Calculated properties

YGaAlN3 in P3m1, on the lattice of ScGaAlN3 by LDA -> harmonic average of the effective mass of holes over crystal directions 0.872 m_0
Mg2GeSiO6 in R3 by MACE-MPA-0 (machine-learned potential) -> elastic modulus C44 85.18 GPa, ν_H 0.250, longitudinal sound speed in the polycrystalline material 8.613 km s⁻¹, speed of sound (shear waves, polycrystal) 4.975 km s⁻¹, Debye temperature from elastic wave velocities 775.0 K
NaBaZrBiO6 in F-43m by SevenNet-l3i5 (machine-learned potential) -> volume 15.1 Å3/atom
Co2PdNi4 in R-3m by PBE -> volume 11.7 Å3/atom
AgCaP in P-62m by LDA -> calculated band-gap energy 0.00 eV
ordered Na0.8Li0.2F in I4/mmm by HSEsol -> calculated direct gap E_g,dir 8.141 eV
LaTiSO6 in P312 by PBE -> ΔH_f -2.20 eV atom⁻¹
FeSeO3F in P21/c by r2SCAN -> net spin moment 0.00 Bohr magnetons per atom
lead zirconate titanate 50/50 in Pmm2 by PBE -> static k value 143.3 [experiment: PbZr0.5Ti0.5O3 (alloy): static permittivity = 625 (bulk ceramic)]
In2Al3NAs4 in R3m by PBE -> calculated band-gap energy 0.00 eV
Si2CGe in R3m by RPBE+D3 -> volume 15.4 Å3/atom
rock-salt AgCl in Fm-3m, started as P21/m by r2SCAN -> ΔH_f -0.64 eV atom⁻¹ [experiment: formation enthalpy = -127 kJ/mol (cubic, 298 K)]
Al2PAs in R3m, on the lattice of Ga2PAs by PBEsol -> lowest ω_opt(Γ) (< 0 if imaginary) 83.03 cm-1
ordered GaP0.75As0.25 in I-42m by LDA -> volume 20.3 Å3/atom
ordered Si0.5Ge0.25Sn0.25 in P-4m2, +2.4% biaxial strain in the (001) plane by PET-OMat-S (machine-learned potential) -> volume 25.6 Å3/atom
NbOBrI, two-dimensional (2D) nanosheet, +1.5% biaxial strain in its plane by PBE -> EA 4.43 eV
Fe2PtNi5 in Pmmm, -1.2% biaxial strain in the (100) plane by PET-OMat-S (machine-learned potential) -> volume 11.6 Å3/atom
CoAuSe4 in P21/c, +2% biaxial strain in the (001) plane by SCAN -> calculated band-gap energy 0.00 eV
WSSe, two-dimensional (2D) nanosheet, +0.8% biaxial strain in its plane by GFN1-xTB (tight binding) -> electron band mass 0.41 m_0
Na5NiSC2 in P4/mmm by LDA -> maximum local spin moment 0.480 Bohr magnetons
ordered NbSe0.5Te1.5, two-dimensional (2D) nanosheet, +0.8% uniaxial strain along a shortest lattice vector by PW91 -> N(E) within ~0.2 eV of E_F 0.849 states/eV per atom
ScLuO3 in R-3c by MACE-MPA-0 (machine-learned potential) (remark: without LO-TO splitting) -> highest Γ-point phonon frequency 598 cm-1
yttrium orthoniobate in P21 by HSE06@PBE -> calculated direct gap E_g,dir 4.872 eV [experiment: YNbO4 (monoclinic fergusonite, C2/c): band gap = 4.55 eV (powder, UV-vis diffuse reflectance)]
ordered Zr0.25Ti0.75N in C2/m, +0.75% uniaxial strain along [001] by WC -> N(E) within ~0.2 eV of E_F 0.404 states/eV per atom, E_strain 0.672 meV/atom, uniaxial tensile stress (negative in compression) 2.885 GPa
rhombohedral bismuth iron oxide in R3c, +3% uniaxial strain along [0001], other dimensions held by r2SCAN (remark: not the ground state) -> maximum local spin moment 4.123 Bohr magnetons, E_strain 4.125 meV/atom, uniaxial tensile stress (negative in compression) 3.764 GPa [experiment: unstrained BiFeO3 (R3c): ordered moment = 3.8 μB (for Fe, approximate)]
BaCdSbF in P4/nmm by GW (G0W0@PBE) -> calculated band-gap energy 0.86 eV
InGa2PAs2 in P3m1, +2% uniaxial strain along [11-20] by PET-OMat-S (machine-learned potential) -> lowest ω_opt(Γ) (< 0 if imaginary) 44.04 cm-1
tungstia in P4/nmm by PBEsol -> volume 13.9 Å3/atom [experiment: volume = 13.83 Å³/atom (diffraction)]
Ni4Si3Ge in Pm by LDA (remark: doubtful: it includes the strain energy of another functional's geometry) -> ΔH_f -0.54 eV atom⁻¹
RuNiGeSi in Pm by MACE-MPA-0 (machine-learned potential) -> B_0 157 GPa
germanium(II) sulfide, two-dimensional (2D) nanosheet, +0.5% biaxial strain in its plane by PBE (remark: doubtful: it relaxed to a cell whose proportions differ from the given one's by over 8%) -> lowest ω_opt(Γ) (< 0 if imaginary) 88.07 cm-1
TiTa2CN2 in P-6m2 by PBEsol (remark: doubtful) -> net spin moment 0.11 Bohr magnetons per atom